Computed values

HfTaC (P3m1), on the lattice of HfMoC; r²SCAN; product of resistivity and electron mean free path in the ab plane: 8.416 10⁻¹⁶ Ω m²; ρ0λ along c: 8.661 10⁻¹⁶ Ω m²
Hf3Be (P63/mmc); GGA-PBEsol; density: 12.41 g/cm^3; average nearest-neighbor distance ⟨dNN⟩: 2.870 Å; cell length a: 5.917 Å; c-axis lattice parameter: 4.805 Å; average nearest-neighbor distance around Be (CN = 12): 2.936 Å; average nearest-neighbor distance around Hf (CN = 12): 2.959 Å
NaCl-type SnAs, +2% uniaxial strain along [001]; GGA-PBE; volume: 24.8 Å³/atom
Ag3In (P-3m1); optB86b-vdW; theoretical electronic band gap: 0.00 eV
gamma-TiAl; GGA-PBEsol; K0: 121 GPa [lab value: TiAl (γ, P4/mmm): bulk modulus 111 GPa]
PbAs2O6 (P-31m); HSE06@PBE; theoretical electronic band gap: 3.39 eV
rock-salt PbSe (Fm-3m), -0.8% biaxial strain in the (001) plane; PET-MAD-S 1.6 (machine-learned potential); volume: 29.2 Å³/atom [lab value: unstrained PbSe (Fm-3m): volume 28.67 Å³/atom (298 K, diffraction)]
ZrSiC2 (R3m), +2.25% uniaxial strain along [0001]; HSE06@PBE; theoretical electronic band gap: 1.70 eV
gamma-ZrH (P42/mmc); GGA-PBEsol; near-Fermi-level density of states (DOS, window half-width ≈ 0.2 eV): 0.547 states/eV per atom; average band velocity magnitude at EF: 3.164 10⁵ m/s; unscreened plasma energy averaged over polarisation directions: 4.127 eV; free-carrier plasma energy in the ab plane: 3.463 eV; c-axis Drude plasma frequency: 5.206 eV; orientationally averaged ρλ figure of merit: 12.26 10⁻¹⁶ Ω m²
sphalerite-type CdSe, at 4 GPa; PET-OMat-S (machine-learned potential); volume: 27.7 Å³/atom [lab value: CdSe (P63mc) at ambient pressure: volume 28.05 Å³/atom (diffraction)]
zinc-blende ZnS (F-43m), +2.4% biaxial strain in the (001) plane; r²SCAN+D3(BJ); electron band mass: 0.19 m₀ [lab value: unstrained ZnS (F-43m): electron mass 0.2 m_e (infrared cyclotron resonance in pulsed fields)]
rock-salt BaSe (Fm-3m), -2% uniaxial strain along [111]; LDA+SOC; volume: 33.9 Å³/atom [lab value: unstrained BaSe (Fm-3m): volume 35.94 Å³/atom (diffraction)]
LuAuGe (P63mc), at 4 GPa; MACE-MPA-0 (machine-learned potential); volume: 19.4 Å³/atom [lab value: LuAuGe (P63mc) at ambient pressure: volume 19.68 Å³/atom (diffraction)]
AlSb, -1.5% uniaxial strain along [001]; PBEsol+SOC; strain energy: 1.102 meV/atom; stress along the uniaxial loading direction (positive for tension): -0.770 GPa
zinc-blende CuI; DFT-LDA; volume: 25.3 Å³/atom [lab value: volume 27.74 Å³/atom (diffraction)]
K2PdC2 (P-3m1); GGA-PBEsol; K0: 38 GPa